Calculated properties

[r2SCAN+rVV10] Mg₂La₂Te₅ (P4̄m2): theoretical VBM–CBM gap = 0.7 eV
[DFT (r2SCAN)] ScS2 (Pnma): theoretical VBM–CBM gap = 1.7 eV
[DFT (r2SCAN)] Ag₂SrF₄ (I4/mmm): theoretical VBM–CBM gap = 0.8 eV
[hybrid DFT (HSE06)] Ca2RhO5 (Pna21): theoretical VBM–CBM gap = 1.2 eV
[DFT (r2SCAN)] NbRuLiNaO₆ (Pc): theoretical VBM–CBM gap = 0.6 eV
[DFT (r2SCAN)] Sr2Y2S5 (P21/m): theoretical VBM–CBM gap = 2.2 eV
[DFT (r2SCAN)] CuSi2P3 (Imm2), no spin: theoretical VBM–CBM gap = 0.0 eV
[hybrid DFT (HSE06)] HfBaN₂ (P4/nmm): theoretical VBM–CBM gap = 2.3 eV [observed: band gap 2.17 eV (polycrystal, optical absorption edge)]